TiRuIrAl (P4mm, no. 99) by DFT (PBEsol) -> lattice parameter a 3.043 angstrom, c 5.980 angstrom
MnO2, (100) film, about 9 Å thick, with S for the outermost O by DFT (PBEsol) -> vacuum work function 5.8 eV
TiCrB4 (P6/mmm, no. 191), Mg(Ti), substituted fraction x = 1/4 by DFT (PBEsol) -> density of electronic states g(E) within roughly 0.4 eV on either side of the Fermi level 0.470 states/eV per atom, spin polarisation in the vicinity of the Fermi level 41.21 %, total spin magnetic moment of the cell 4.069 Bohr magnetons, max. atomic spin moment ms 1.107 Bohr magnetons
CoAg (R-3m, no. 166), neutral Co(Ag), simulation box of 32 atoms by DFT (PBEsol) -> density of electronic states g(E) within roughly 0.4 eV on either side of the Fermi level 1.145 states/eV per atom, spin polarisation in the vicinity of the Fermi level -73.50 %, total spin magnetic moment of the cell 28.85 Bohr magnetons, max. atomic spin moment ms 1.793 Bohr magnetons
ScInO3 (R-3, no. 148), (0001) face, 4.8 Å thick layer by DFT (PBEsol) -> surface energy σ 1.3 J/m^2
tetragonal germanium oxide, (100) face, 4.4 Å thick layer by PET-MAD-S 1.6+D3(BJ) (machine-learned potential) -> surface energy σ 1.3 J/m^2
TiCuAl4 (Amm2, no. 38), (010) face, 7.9 Å thick layer by DFT (PBE) -> density of electronic states g(E) within roughly 0.2 eV on either side of the Fermi level 0.579 states/eV per atom
Cu2InAlO4 (P-3m1, no. 164), (11-20) face, 6.2 Å thick layer by DFT (PBE) -> surface energy σ 0.6 J/m^2
Sn2GePb (P3m1, no. 156), (11-20) face, 9.2 Å thick layer by DFT (PBEsol) -> density of electronic states g(E) within roughly 0.2 eV on either side of the Fermi level 0.375 states/eV per atom
orthorhombic zinc silicon nitride, (010) face, 9.5 Å thick layer by DFT (PBE) -> mean distance to the closest neighbouring atom 1.788 angstrom, distance between the top and bottom atomic planes of the slab 8.342 angstrom, shortest interatomic distance 1.657 angstrom
Ti2HfCN2 (I4/mmm, no. 139), (110) face, 6.6 Å thick layer by r2SCAN meta-GGA (remark: doubtful: it includes the strain energy of another functional's geometry) -> surface energy σ 1.4 J/m^2
BiSbSe2Te (R3m), sheet, 2 layers by HSE06@PBE -> calculated energy band gap 1.1 eV [lab value: bulk BiSbSe2Te (alloy, R-3m): band gap = 0.16 eV (300 K, onset of infrared transmittance)]
PtPdSe2S2 (Pc), sheet, 2 layers by rev-vdW-DF2 -> mean distance to the closest neighbouring atom 2.306 angstrom, separation of the outermost nuclei along the surface normal 13.34 angstrom
Sn3Si2GeC6 (Cm, no. 8) by DFT (PBE) -> ΔHf 0.5 eV atom⁻¹
InGaSe2, 2D sheet by HSE06 hybrid DFT -> valence band maximum below the vacuum level 5.8 eV
TiSeTe (P3m1), sheet, 2 layers by r2SCAN+rVV10 -> density of electronic states g(E) within roughly 0.2 eV on either side of the Fermi level 0.367 states/eV per atom
B20 PtGa, (110) face, 10.4 Å thick layer by DFT (PBEsol) -> vacuum work function 4.8 eV
W2MoGeSi5 (Cm, no. 8), (010) face, 6.8 Å thick layer by DFT (PBEsol) -> surface energy σ 2.4 J/m^2
TiSn3S4Te2Se2 (C2/m, no. 12) by r2SCAN meta-GGA -> volume per atom 26 Å^3/atom
AuCu2I3 (P3m1, no. 156), neutral V(Cu) (site 4 of 4), simulation box of 36 atoms by DFT (PBEsol) -> calculated maximum bandgap in the neighbourhood of the Fermi energy 0.594 eV, calculated HOMO-LUMO energy gap ΔEHL 0.000 eV
Pt2GeSi (Pmma, no. 51), (100) face, 5.0 Å thick layer by DFT (PBE) -> vacuum work function 4.7 eV
HgZnSTe (Pmm2, no. 25), Ga(Zn), substituted fraction x = 1/8 by DFT (PBE) -> substitutional energy 0.7 eV
HgZnSeTe (Pmm2, no. 25), As(Te), substituted fraction x = 1/8 by DFT (PBE) (remark: doubtful) -> lattice parameter a 4.283 angstrom, c 6.273 angstrom
Sr2PdAu3Ge4 (C222) by SCAN (remark: doubtful: it includes the strain energy of another functional's geometry) -> ΔE_mix vs. I4/mmm SrPd2Ge2 and I4/mmm SrAu2Ge2 -4.350 meV/atom